Computed values

Q: What does PET-OMat-S (machine-learned potential) give for hcp Co in P63/mmc?
A: The stiffness matrix element C44 is 80.29 GPa.
As measured, it has a C44 of 75.3 GPa (hcp, single crystal, 298 K).

Task: estimate the rigid-ion Morse (force field) result for Zr2TiSiO8 in I-4m2.
Answer: stiffness matrix element C44 57.32 GPa, Hill-averaged Poisson ratio 0.339, longitudinal wave speed c_L in a polycrystal 8.630 km s⁻¹, speed of sound (shear waves, polycrystal) 4.256 km s⁻¹ and Debye temperature (elastic) 627.7 K

Task: estimate the PET-OMat-S (machine-learned potential) result for CoCu2Al6 in P-3m1.
Answer: stiffness matrix element C44 40.32 GPa, Hill-averaged Poisson ratio 0.321, longitudinal wave speed c_L in a polycrystal 6.088 km s⁻¹, speed of sound (shear waves, polycrystal) 3.127 km s⁻¹ and Debye temperature (elastic) 415.8 K

Q: What does revPBE+D3(BJ) give for BAlSb2 in P-4m2?
A: The stiffness matrix element C44 is 54.35 GPa, the Hill-averaged Poisson ratio is 0.243, the empirical-model Hv is 6.964 GPa, the longitudinal wave speed c_L in a polycrystal is 5.152 km s⁻¹, the speed of sound (shear waves, polycrystal) is 3.003 km s⁻¹ and the Debye temperature (elastic) is 349.6 K.

Q: What does SevenNet-l3i5+D3(BJ) (machine-learned potential) give for In2SeS in P-6m2?
A: The stiffness matrix element C44 is 7.57 GPa and the Hill-averaged Poisson ratio is 0.334.

Task: estimate the MACE-MPA-0 (machine-learned potential) result for Co2NiCu in I4/mmm.
Answer: stiffness matrix element C44 127.6 GPa, Hill-averaged Poisson ratio 0.289, longitudinal wave speed c_L in a polycrystal 5.946 km s⁻¹, speed of sound (shear waves, polycrystal) 3.240 km s⁻¹ and Debye temperature (elastic) 481.2 K

Q: What does SevenNet-0 (machine-learned potential) give for PbB2SnO6 in R-3?
A: The stiffness matrix element C44 is 32.31 GPa, the Hill-averaged Poisson ratio is 0.322, the longitudinal wave speed c_L in a polycrystal is 5.099 km s⁻¹, the speed of sound (shear waves, polycrystal) is 2.614 km s⁻¹ and the Debye temperature (elastic) is 375.8 K.

Q: What does LDA give for B2 CoAl in Pm-3m?
A: The stiffness matrix element C44 is 158.3 GPa, the Hill-averaged Poisson ratio is 0.254, the longitudinal wave speed c_L in a polycrystal is 7.578 km s⁻¹, the speed of sound (shear waves, polycrystal) is 4.353 km s⁻¹ and the Debye temperature (elastic) is 647.6 K.
In experiments on it, the Debye temperature is 630 K (calorimetric, adiabatic low-temperature calorimetry).

Q: What does PET-OMat-S (machine-learned potential) give for HgZn4Te5 in I-4?
A: The stiffness matrix element C44 is 26.80 GPa, the Hill-averaged Poisson ratio is 0.296, the longitudinal wave speed c_L in a polycrystal is 3.352 km s⁻¹, the speed of sound (shear waves, polycrystal) is 1.804 km s⁻¹ and the Debye temperature (elastic) is 191.2 K.

Task: estimate the MACE-MPA-0 (machine-learned potential) result for VMoN2 in R-3m.
Answer: stiffness matrix element C44 112.0 GPa, Hill-averaged Poisson ratio 0.340, longitudinal wave speed c_L in a polycrystal 6.958 km s⁻¹, speed of sound (shear waves, polycrystal) 3.423 km s⁻¹ and Debye temperature (elastic) 541.7 K

Q: What does PET-OMat-S (machine-learned potential) give for WAl2NbCo8 in P3m1?
A: The stiffness matrix element C44 is 35.05 GPa.

Task: estimate the SevenNet-0 (machine-learned potential) result for MoSn3S7Te in R3m.
Answer: stiffness matrix element C44 13.61 GPa, Hill-averaged Poisson ratio 0.302, longitudinal wave speed c_L in a polycrystal 3.256 km s⁻¹, speed of sound (shear waves, polycrystal) 1.734 km s⁻¹ and Debye temperature (elastic) 197.6 K

Task: estimate the MACE-MPA-0 (machine-learned potential) result for Bi2ScAlO6 in P4/mmm.
Answer: stiffness matrix element C44 84.14 GPa, Hill-averaged Poisson ratio 0.272, longitudinal wave speed c_L in a polycrystal 5.912 km s⁻¹, speed of sound (shear waves, polycrystal) 3.309 km s⁻¹ and Debye temperature (elastic) 475.3 K

Q: What does MACE-MPA-0 (machine-learned potential) give for HfTi2Ta2N5 in R3m?
A: The stiffness matrix element C44 is 146.7 GPa, the Hill-averaged Poisson ratio is 0.349, the longitudinal wave speed c_L in a polycrystal is 6.003 km s⁻¹, the speed of sound (shear waves, polycrystal) is 2.892 km s⁻¹ and the Debye temperature (elastic) is 442.1 K.

Task: estimate the PET-OMAD-S (machine-learned potential) result for GaAlSb2 in R3m.
Answer: stiffness matrix element C44 24.43 GPa, Hill-averaged Poisson ratio 0.258, empirical-model Hv 4.186 GPa, longitudinal wave speed c_L in a polycrystal 4.164 km s⁻¹, speed of sound (shear waves, polycrystal) 2.379 km s⁻¹ and Debye temperature (elastic) 256.6 K
Measurements on Al0.5Ga0.5Sb (alloy, F-43m) find a Knoop hardness of 335 kgf/mm², or 3.29 GPa (polycrystal).

Q: What does PET-MAD-S 1.6 (machine-learned potential) give for Ge9Sn in R3m?
A: The stiffness matrix element C44 is 29.66 GPa, the Hill-averaged Poisson ratio is 0.261, the empirical-model Hv is 4.893 GPa, the longitudinal wave speed c_L in a polycrystal is 4.350 km s⁻¹, the speed of sound (shear waves, polycrystal) is 2.474 km s⁻¹ and the Debye temperature (elastic) is 283.0 K.